Simulation summary

Task: estimate the WC result for Nb₂MoIn₉ (Fmmm, No. 69).
Answer: magnetic moment 0.05 μB/atom

Task: estimate the HSE12s result for RhCu₂ (Fd-3m, No. 227).
Answer: magnetic moment 0.32 μB/atom

Task: estimate the hybrid DFT (HSE06) result for CeScSi (I4/mmm, No. 139) ((001) biaxial strain, ε = -2%).
Answer: magnetic moment 0.64 μB/atom

Q: What does DFT (r2SCAN) give for Fe5Ru (Cmmm)?
A: The magnetic moment is 2.42 μB/atom.

Q: What does hybrid DFT (HSE06) give for TlCoCl₃ (P6₃/mmc, No. 194) (ε_biax = -2.4% in the (10-10) plane, all other strains zero)?
A: The magnetic moment is 0.60 μB/atom.

Q: What does SCAN+rVV10 give for Eu₂O₂Se (P-3m1, No. 164) (-3% [11-20] uniaxial strain)?
A: The magnetic moment is 2.40 μB/atom.

Task: estimate the DFT (r2SCAN) result for CoGa₂Se₄ (I-42m, No. 121).
Answer: magnetic moment 0.00 μB/atom

Q: What does hybrid DFT (HSE06) give for Gd5YAg4Al2 (I4/mmm)?
A: The magnetic moment is 3.04 μB/atom.

Task: estimate the SCAN result for Heusler Co₂FeSn.
Answer: magnetic moment 1.50 μB/atom
In the lab, Co2FeSn (Fm-3m) shows a saturation moment per atom of 1.295 μB (film, 5 K, magnetometry).

Task: estimate the HSE12s result for Ta₂MnFeRu₄ (I4/mmm, No. 139).
Answer: magnetic moment 1.15 μB/atom

Q: What does SOGGA give for PbRuTeO6 (P312) (+2% biaxial strain in the (0001) plane)?
A: The magnetic moment is 0.22 μB/atom.

Q: What does DFT (r2SCAN) give for D019 Fe3Sn (P63/mmc)?
A: The magnetic moment is 2.00 μB/atom.
Measurements on Fe3Sn (P63/mmc) find a net moment of 1.7 μB/atom (at 2 K, by SQUID magnetometry, on a single crystal).

Q: What does DFT (PBEsol) give for Fe₂MnPd (Cmmm, No. 65) (remark: not the ground state)?
A: The magnetic moment is 2.00 μB/atom.

Task: estimate the DFT (PBEsol) result for CoSn (P2₁/m, No. 11) (with the lattice vectors of AuSn).
Answer: magnetic moment 0.74 μB/atom

Q: What does DFT (r2SCAN) give for NiPt₃Au₄ (R-3m, No. 166) (remark: doubtful)?
A: The magnetic moment is 0.12 μB/atom.

Q: What does PBEsol+SOC give for AgNi₂VS₄ (P-42m, No. 111) (-1.2% [110] uniaxial strain)?
A: The magnetic moment is 0.20 μB/atom.

Task: estimate the DFT (r2SCAN) result for MgMnCo₂ (P4/mmm, No. 123) ((001) biaxial strain, ε = -2.25%).
Answer: magnetic moment 0.99 μB/atom

Q: What does DFT (r2SCAN) give for CrS (P6₃/mmc, No. 194) (with the lattice vectors of CrSe)?
A: The magnetic moment is 2.00 μB/atom.

Q: What does DFT (r2SCAN) give for MgPt₂Ni (Cmmm, No. 65) (sheared by +6.75% between the [010] and [100] axes)?
A: The magnetic moment is 0.28 μB/atom.

Q: What does PBEsol+U give for LiFeF₄ (I-4, No. 82)?
A: The magnetic moment is 0.83 μB/atom.

Task: estimate the DFT (LDA) result for Cu₂MnSbS₄ (I-42m, No. 121).
Answer: magnetic moment 0.51 μB/atom

Task: estimate the r2SCAN-L result for pyrochlore Lu₂V₂O₇.
Answer: magnetic moment 0.18 μB/atom
Measurements on it find a net moment of 0.176 μB/atom (at 5 K, by magnetisation measurements, on a polycrystal).

Q: What does WC give for MgVO₂ (C2/m, No. 12) (+2% [100] uniaxial strain)?
A: The magnetic moment is 0.00 μB/atom.

Q: What does r2SCAN+SOC give for NiCrF₆ (R-3, No. 148)?
A: The magnetic moment is 0.00 μB/atom.